First-principles data

- Ti2BiNaO6 (space group P4mm), neutral vacancy on the sodium sublattice, supercell size: 40 atoms: WC theoretical maximum gap around the Fermi energy 2.472 eV, theoretical HOMO-LUMO gap 0.000 eV; vs measured: undoped Na0.5Bi0.5TiO3 (alloy, R3c): optical gap = 3.03 eV (ceramic, direct-gap Tauc extrapolation, UV-visible Tauc plot)
- AlIr2W (space group P4/mmm): r2SCAN+D3(BJ)-ATM volume 14 Å^3/atom
- Zn6MgSe5Te2 (space group R3m), neutral vacancy on the selenium sublattice (site 4 of 5), 42-atom supercell, elemental reference states: OFR2 (remark: doubtful: it includes the strain energy of another functional's geometry) formation energy 3.7 eV
- Pb3Se2Te (space group P-3m1), neutral vacancy on the lead sublattice (next to 6 Se), supercell size: 24 atoms: HSE06 theoretical maximum gap around the Fermi energy 0.900 eV, theoretical HOMO-LUMO gap 0.000 eV
- wurtz-stannite GaCd2AgS4, aluminum dopant on a cadmium site, substituted fraction x = 1/8: HSE06 theoretical maximum gap around the Fermi energy 2.144 eV, theoretical HOMO-LUMO gap 0.000 eV; vs measured: undoped GaCd2AgS4 (Pmn21): band gap = 2.28 eV (single crystal, 297 K, optical absorption edge)
- AlLa2Si (space group Pmc2_1): PBEsol bulk modulus B 60 GPa
- tetragonal Heusler SnRh2Fe(100), d_slab = 4.1 Å: HSE03 total magnetic moment per atom 1.2 μ_B/atom
- MnV2Br6 (space group C2/m): rVV10 (remark: not the ground state) modulus of rigidity (Hill average) 12.85 GPa, Young's modulus (Voigt–Reuss–Hill average) 33.07 GPa, max. atomic spin moment ms 4.536 Bohr magnetons, polycrystalline Poisson's ratio ν (Hill average) 0.286
- Zr3As2, film, in (001) orientation,, ~10 Å thick, outermost Zr replaced by Hf: HSEsol theoretical band-gap energy 0.0 eV
- Lu5ScHf2N8 (space group Immm): r²SCAN mean interatomic distance between lutetium and its 6 nearest neighbouring atoms 2.338 Å
- Ag3Cu2NiIr (space group Cm): LDA (remark: doubtful: it includes the strain energy of another functional's geometry) E_f 0.3 eV per atom
- PtTi3Se6 (space group R-3), neutral platinum antisite on the selenium site, supercell size: 30 atoms: HSE06 (remark: doubtful: the average over energy may be far from the value at the Fermi level itself, and can even change the other way) N(E) within ~0.4 eV of EF 0.335 states/eV per atom
- Al2Y4O(100) (space group I4/mmm), d_slab = 11.4 Å: r2SCAN+rVV10 specific surface energy 1.3 J m-2
- AlYGeO5 (space group Pbam), indium dopant on a germanium site, substituted fraction x = 1/4: AM05 total magnetic moment per cell 0.999 Bohr magnetons, max. atomic spin moment ms 0.125 Bohr magnetons
- ZnBaS2 (space group P4_2/m): PBEsol volume 31 Å^3/atom
- PbIn2F4 (space group I4/mmm), 2D sheet, 2-layer slab: HSE06 theoretical lowest direct bandgap 2.436 eV
- SnAuAgBaSe4 (space group C2), neutral vacancy on the tin sublattice, supercell size: 32 atoms: r²SCAN average outward displacement of the defect's nearest neighbors -0.103 Å, displacement d_max of the most displaced host atom 0.302 Å
- Cd2Si2AsP3 (space group C2): r²SCAN conduction-band effective mass 0.34 m₀
- SrP (space group P-62m), selenium dopant on a phosphorus site (site 1 of 2), substituted fraction x = 1/18: MACE-MPA-0 (machine-learned potential) substitutional energy -0.6 eV
- Bi2Ca2SbPO8 (space group Cm): PBEsol E_f -1.8 eV per atom
- tetra-auricupride (CuAu), cobalt dopant on a copper site, substituted fraction x = 1/16: r²SCAN cell length a 2.870 Å, cell parameter along the c axis 3.531 Å, average distance from the dopant site to its 12 nearest neighbors 2.748 Å, lattice volume change on a per-atom basis 0.136 %
- ordered AlTe0.75S0.25 (space group Pm-3m): r2SCAN-L N(E) within ~0.4 eV of EF 0.366 states/eV per atom
- ZnBeTe2 (space group Cm): DD-RSH-CAM theoretical band-gap energy 2.8 eV
- Au2CuSn4 (space group C2/m), (001) surface, 11.7 Å film: r²SCAN specific surface energy 0.6 J m-2